When Pt2TiO6 in P-31m is calculated with r2SCAN, quasi-harmonic to first order, the αV/3 at 300 K (r2SCAN) is 5.3 ×10⁻⁶ K⁻¹, the r²SCAN mean coefficient of linear thermal expansion (CLTE) between 300 and 1000 K is 6.9 ×10⁻⁶ K⁻¹, the average Grüneisen parameter at 300 K (r2SCAN) is 1.23 and the constant-volume thermal pressure coefficient at 300 K from the r2SCAN functional is 3.47 MPa/K. When CsCl-type ScCo is calculated with r2SCAN, quasi-harmonic to first order, the αV/3 at 300 K (r2SCAN) is 11.2 ×10⁻⁶ K⁻¹, the r²SCAN mean coefficient of linear thermal expansion (CLTE) between 300 and 1000 K is 12.0 ×10⁻⁶ K⁻¹, the average Grüneisen parameter at 300 K (r2SCAN) is 1.32 and the constant-volume thermal pressure coefficient at 300 K from the r2SCAN functional is 3.29 MPa/K. When Mn2NiBe in P4/nmm, No. 129 is calculated with r2SCAN, quasi-harmonic to first order, the αV/3 at 300 K (r2SCAN) is 12.4 ×10⁻⁶ K⁻¹, the r²SCAN mean coefficient of linear thermal expansion (CLTE) between 300 and 1000 K is 13.0 ×10⁻⁶ K⁻¹, the average Grüneisen parameter at 300 K (r2SCAN) is 1.10 and the constant-volume thermal pressure coefficient at 300 K from the r2SCAN functional is 3.50 MPa/K. When Al8Si15As9 in P-4m2, No. 115 is calculated with r2SCAN, quasi-harmonic to first order, the αV/3 at 300 K (r2SCAN) is 3.5 ×10⁻⁶ K⁻¹, the r²SCAN mean coefficient of linear thermal expansion (CLTE) between 300 and 1000 K is 4.5 ×10⁻⁶ K⁻¹, the average Grüneisen parameter at 300 K (r2SCAN) is 0.54 and the constant-volume thermal pressure coefficient at 300 K from the r2SCAN functional is 0.87 MPa/K. We ran r2SCAN, quasi-harmonic to first order on spinel MgRh2O4 in Fd-3m and found that its αV/3 at 300 K (r2SCAN) is 4.5 ×10⁻⁶ K⁻¹, its r²SCAN mean coefficient of linear thermal expansion (CLTE) between 300 and 1000 K is 6.1 ×10⁻⁶ K⁻¹, its average Grüneisen parameter at 300 K (r2SCAN) is 0.92 and its constant-volume thermal pressure coefficient at 300 K from the r2SCAN functional is 2.50 MPa/K. When CdTe (cadmium(II) telluride) is calculated with r2SCAN+rVV10, quasi-harmonic to first order, the αV/3 at 300 K (r2SCAN) is 4.4 ×10⁻⁶ K⁻¹, the r²SCAN mean coefficient of linear thermal expansion (CLTE) between 300 and 1000 K is 4.6 ×10⁻⁶ K⁻¹, the average Grüneisen parameter at 300 K (r2SCAN) is 0.47 and the constant-volume thermal pressure coefficient at 300 K from the r2SCAN functional is 0.55 MPa/K. Measurements on it find a linear thermal expansion coefficient of 4.9 10⁻⁶/K (zincblende, average) and a Grüneisen parameter of -0.85 (limit T to 0 K, from thermal data). When Be2SiO4 (beryllium orthosilicate) in I-4, No. 82 is calculated with r2SCAN, quasi-harmonic to first order, the αV/3 at 300 K (r2SCAN) is 4.1 ×10⁻⁶ K⁻¹, the r²SCAN mean coefficient of linear thermal expansion (CLTE) between 300 and 1000 K is 6.8 ×10⁻⁶ K⁻¹, the average Grüneisen parameter at 300 K (r2SCAN) is 0.73 and the constant-volume thermal pressure coefficient at 300 K from the r2SCAN functional is 1.90 MPa/K. In the lab, Be2SiO4 (phenacite, R-3) shows a linear thermal expansion coefficient of 6.4 10⁻⁶/K and a Grüneisen parameter of 1.02 (high-temperature limit, thermal expansion). We ran r2SCAN, quasi-harmonic to first order on α-niobium(IV) oxide and found that its αV/3 at 300 K (r2SCAN) is 2.3 ×10⁻⁶ K⁻¹, its r²SCAN mean coefficient of linear thermal expansion (CLTE) between 300 and 1000 K is 3.3 ×10⁻⁶ K⁻¹, its average Grüneisen parameter at 300 K (r2SCAN) is 0.59 and its constant-volume thermal pressure coefficient at 300 K from the r2SCAN functional is 1.58 MPa/K. In the lab, it shows a Grüneisen parameter of 1.239 (tetragonal, 298 K, Hill average from single-crystal constants, ultrasonic pulse). When NiZn2 in Immm, No. 71 is calculated with r2SCAN, quasi-harmonic to first order, the αV/3 at 300 K (r2SCAN) is 16.8 ×10⁻⁶ K⁻¹, the r²SCAN mean coefficient of linear thermal expansion (CLTE) between 300 and 1000 K is 17.5 ×10⁻⁶ K⁻¹, the average Grüneisen parameter at 300 K (r2SCAN) is 2.15 and the constant-volume thermal pressure coefficient at 300 K from the r2SCAN functional is 6.92 MPa/K. We ran r2SCAN, quasi-harmonic to first order on Y6IrO12 in R-3 and found that its αV/3 at 300 K (r2SCAN) is 8.0 ×10⁻⁶ K⁻¹, its r²SCAN mean coefficient of linear thermal expansion (CLTE) between 300 and 1000 K is 9.2 ×10⁻⁶ K⁻¹, its average Grüneisen parameter at 300 K (r2SCAN) is 1.51 and its constant-volume thermal pressure coefficient at 300 K from the r2SCAN functional is 3.66 MPa/K. When NiS (nickel sulphide) in Fm-3m, No. 225 is calculated with r2SCAN, quasi-harmonic to first order, the αV/3 at 300 K (r2SCAN) is 12.9 ×10⁻⁶ K⁻¹, the r²SCAN mean coefficient of linear thermal expansion (CLTE) between 300 and 1000 K is 13.4 ×10⁻⁶ K⁻¹, the average Grüneisen parameter at 300 K (r2SCAN) is 1.51 and the constant-volume thermal pressure coefficient at 300 K from the r2SCAN functional is 4.12 MPa/K. Experimentally, NiS (R3m) has a linear thermal expansion coefficient of 14.5 10⁻⁶/K (295 K). We ran r2SCAN, quasi-harmonic to first order on Nd2CoGe2 in C2/m and found that its αV/3 at 300 K (r2SCAN) is 10.7 ×10⁻⁶ K⁻¹, its r²SCAN mean coefficient of linear thermal expansion (CLTE) between 300 and 1000 K is 10.8 ×10⁻⁶ K⁻¹, its average Grüneisen parameter at 300 K (r2SCAN) is 1.18 and its constant-volume thermal pressure coefficient at 300 K from the r2SCAN functional is 2.17 MPa/K. When Li3Ag2F4 in P3m1 is calculated with r2SCAN, quasi-harmonic to first order, the αV/3 at 300 K (r2SCAN) is 22.3 ×10⁻⁶ K⁻¹, the average Grüneisen parameter at 300 K (r2SCAN) is 1.38 and the constant-volume thermal pressure coefficient at 300 K from the r2SCAN functional is 4.03 MPa/K. We ran r2SCAN+rVV10, quasi-harmonic to first order on KC4 in Immm and found that its αV/3 at 300 K (r2SCAN) is 16.8 ×10⁻⁶ K⁻¹, its r²SCAN mean coefficient of linear thermal expansion (CLTE) between 300 and 1000 K is 18.3 ×10⁻⁶ K⁻¹, its average Grüneisen parameter at 300 K (r2SCAN) is 0.80 and its constant-volume thermal pressure coefficient at 300 K from the r2SCAN functional is 0.86 MPa/K. We ran r2SCAN, quasi-harmonic to first order on ZnScGaS4 in I-4, No. 82 and found that its αV/3 at 300 K (r2SCAN) is 5.3 ×10⁻⁶ K⁻¹, its r²SCAN mean coefficient of linear thermal expansion (CLTE) between 300 and 1000 K is 6.1 ×10⁻⁶ K⁻¹, its average Grüneisen parameter at 300 K (r2SCAN) is 0.42 and its constant-volume thermal pressure coefficient at 300 K from the r2SCAN functional is 0.68 MPa/K. We ran r2SCAN, quasi-harmonic to first order on schiavinatoite (NbBO4) and found that its αV/3 at 300 K (r2SCAN) is 3.3 ×10⁻⁶ K⁻¹, its r²SCAN mean coefficient of linear thermal expansion (CLTE) between 300 and 1000 K is 4.9 ×10⁻⁶ K⁻¹, its average Grüneisen parameter at 300 K (r2SCAN) is 0.94 and its constant-volume thermal pressure coefficient at 300 K from the r2SCAN functional is 2.63 MPa/K. When L12 Cu3Zn is calculated with r2SCAN, quasi-harmonic to first order, the αV/3 at 300 K (r2SCAN) is 16.1 ×10⁻⁶ K⁻¹, the r²SCAN mean coefficient of linear thermal expansion (CLTE) between 300 and 1000 K is 16.8 ×10⁻⁶ K⁻¹, the average Grüneisen parameter at 300 K (r2SCAN) is 2.11 and the constant-volume thermal pressure coefficient at 300 K from the r2SCAN functional is 7.00 MPa/K. When ScSbO4 in I-4m2, No. 119 is calculated with r2SCAN, quasi-harmonic to first order, the αV/3 at 300 K (r2SCAN) is 2.6 ×10⁻⁶ K⁻¹, the r²SCAN mean coefficient of linear thermal expansion (CLTE) between 300 and 1000 K is 4.0 ×10⁻⁶ K⁻¹, the average Grüneisen parameter at 300 K (r2SCAN) is 0.55 and the constant-volume thermal pressure coefficient at 300 K from the r2SCAN functional is 1.24 MPa/K. When NaC6 in P6/mmm, No. 191 is calculated with r2SCAN+rVV10, quasi-harmonic to first order, the αV/3 at 300 K (r2SCAN) is 18.9 ×10⁻⁶ K⁻¹, the average Grüneisen parameter at 300 K (r2SCAN) is 1.29 and the constant-volume thermal pressure coefficient at 300 K from the r2SCAN functional is 2.42 MPa/K. When CaWN2 in P21/m, No. 11 is calculated with r2SCAN, quasi-harmonic to first order, the αV/3 at 300 K (r2SCAN) is 7.2 ×10⁻⁶ K⁻¹, the r²SCAN mean coefficient of linear thermal expansion (CLTE) between 300 and 1000 K is 8.5 ×10⁻⁶ K⁻¹, the average Grüneisen parameter at 300 K (r2SCAN) is 1.65 and the constant-volume thermal pressure coefficient at 300 K from the r2SCAN functional is 4.53 MPa/K. When AlB2-type manganese diboride in P6/mmm, No. 191 is calculated with r2SCAN, quasi-harmonic to first order, the αV/3 at 300 K (r2SCAN) is 8.2 ×10⁻⁶ K⁻¹, the r²SCAN mean coefficient of linear thermal expansion (CLTE) between 300 and 1000 K is 10.3 ×10⁻⁶ K⁻¹, the average Grüneisen parameter at 300 K (r2SCAN) is 1.30 and the constant-volume thermal pressure coefficient at 300 K from the r2SCAN functional is 4.37 MPa/K. Experimentally, MnB2 (P6/mmm) has a linear thermal expansion coefficient of 5.1 10⁻⁶/K (in the basal plane, 300 K, high-temperature X-ray powder diffraction). When MnCoZn2 in Immm, No. 71 is calculated with r2SCAN, quasi-harmonic to first order, the αV/3 at 300 K (r2SCAN) is 14.1 ×10⁻⁶ K⁻¹, the r²SCAN mean coefficient of linear thermal expansion (CLTE) between 300 and 1000 K is 14.9 ×10⁻⁶ K⁻¹, the average Grüneisen parameter at 300 K (r2SCAN) is 1.61 and the constant-volume thermal pressure coefficient at 300 K from the r2SCAN functional is 4.89 MPa/K. When Mg4CdS5 in Cmc21, No. 36 is calculated with r2SCAN, quasi-harmonic to first order, the αV/3 at 300 K (r2SCAN) is 5.3 ×10⁻⁶ K⁻¹, the r²SCAN mean coefficient of linear thermal expansion (CLTE) between 300 and 1000 K is 6.3 ×10⁻⁶ K⁻¹, the average Grüneisen parameter at 300 K (r2SCAN) is 0.59 and the constant-volume thermal pressure coefficient at 300 K from the r2SCAN functional is 0.93 MPa/K. When Nd4Zn12PbSnGe4 in Pm, No. 6 is calculated with r2SCAN, quasi-harmonic to first order, the αV/3 at 300 K (r2SCAN) is 19.6 ×10⁻⁶ K⁻¹, the average Grüneisen parameter at 300 K (r2SCAN) is 2.23 and the constant-volume thermal pressure coefficient at 300 K from the r2SCAN functional is 4.53 MPa/K.